Within DFT (r2SCAN), ZrNb$_3$Al$_2$C$_2$ in No. 156 (at 3 GPa) is found to have a theoretical VBM–CBM gap of 0.00 eV.
HfGe$_3$O$_8$ in No. 139 was studied in DFT (PBEsol), where its theoretical VBM–CBM gap equals 0.00 eV.
ordered AlAs$_{0.5}$P$_{0.5}$ in No. 115 (+3% uniaxial strain along [001], other dimensions held) was studied in PBE0@PBE, where its theoretical VBM–CBM gap equals 2.45 eV.
Within DFT-LDA, Zn$_2$HfGeO$_6$ in No. 146 is found to have a theoretical VBM–CBM gap of 2.75 eV.
Within optB86b-vdW, KLaSn$_2$O$_6$ in No. 123 (+6.75% shear strain between [110] and [001]) is found to have a theoretical VBM–CBM gap of 1.55 eV.
Within GFN1-xTB (tight binding), CSi7 in R3 (-0.5% uniaxial strain along [11-20]) is found to have a theoretical VBM–CBM gap of 0.00 eV.
Within hybrid DFT (HSE06), cubic potassium hexabromostannate in No. 225 is found to have a theoretical VBM–CBM gap of 2.28 eV.
Within DFT (PBEsol), NbTi$_2$Mo$_3$N$_6$ in No. 156 is found to have a theoretical VBM–CBM gap of 0.00 eV.
WGeSi in I4mm (-1.5% biaxial strain in the (001) plane) was studied in DFT (PBE), where its theoretical VBM–CBM gap equals 0.00 eV.
YAsSe2Te2 in P-6m2 was studied in r2SCAN+SOC, where its theoretical VBM–CBM gap equals 0.00 eV.
As measured, WS2 (layered van der Waals crystal, P63/mmc) has a band gap of 1.4 eV (300 K, ionic liquid-gated ambipolar transistor transfer curves). tungsten disulfide in No. 194 (-1.5% biaxial strain in the (0001) plane) was studied in HSE06@PBE, where its theoretical VBM–CBM gap equals 1.37 eV.
AlB$_7$N$_8$ in No. 25 was studied in HSE03, where its theoretical VBM–CBM gap equals 3.88 eV.